Computed values

Sc2InN3 (P-3m1) by GLLB-SC => hole mass (harmonic mean over directions) 0.508 m_e
Ni2Si (P63/mmc), on the lattice of Ni2Ge by r2SCAN => magnetic moment 0.0 μB/atom
TaSi3C2Ge2 (P3m1, No. 156) by LDA => density of states within about 0.2 eV of the Fermi level 0.224 states/eV per atom
Ba2LaRuO6 (R-3, No. 148) by r2SCAN => density 6.467 g/cm³, mean distance to the nearest neighbour 2.165 Å, lattice constant a 6.083 Å, lattice constant c 14.68 Å, shortest distance from Ru to another atom 1.963 Å
BaCaTi2O6 (P4/mmm, No. 123), uniaxial [100] strain of +2.25% by PBEsol => computed band gap 1.7 eV
PbZrO3 (I4/m, No. 87) by r2SCANh => computed band gap 3.5 eV
Nb5O12 (C2), +0.8% biaxial strain in the (100) plane by PBE => lattice constant a 11.44 Å, lattice constant b 8.026 Å, lattice constant c 6.672 Å, density 3.751 g/cm³, mean distance to the nearest neighbour 1.862 Å, shortest distance from Nb to its first shell of neighbours 1.825 Å
cubic AlLaO3, uniaxial [110] strain of +3% by PBE0@PBE => computed smallest direct gap 5.678 eV [lab value: unstrained AlLaO3 (R-3c): band gap 5.6 eV (single crystal, optical measurement)]
ZrTa5C6 (C2/m, No. 12) by PBE => volume 11 Å³/atom
RuCoSi4 (P4/mmm, No. 123) by PBE => volume 14 Å³/atom
PdAg4Cd2In (R-3m, No. 166), pressurized to 6 GPa by LDA => computed band gap 0.0 eV
WN (P63mc, No. 186) by PET-MAD-S 1.6 (machine-learned potential) => bulk modulus 262 GPa [lab value: WN (P-6m2): bulk modulus 342 GPa (powder, hydrostatic volume compression)]
Ti2PtPdSi4 (Pm), -2.4% biaxial strain in the (100) plane by PBE => longest distance from Ti to its first shell of neighbours 3.097 Å, strain normal to the (100) plane 4.664 %
NbIrSi2 (P21/m, No. 11), pressurized to 6 GPa by PBEsol => volume 14 Å³/atom
AlB2N2P (Imm2) by PBEsol => lattice constant a 2.558 Å, lattice constant b 4.218 Å, lattice constant c 14.54 Å, density 2.277 g/cm³, mean distance to the nearest neighbour 1.601 Å, shortest distance from Al to its first shell of neighbours 1.861 Å
CsRbTl2BrCl5 (Imm2, No. 44) by PBEsol => volume 35 Å³/atom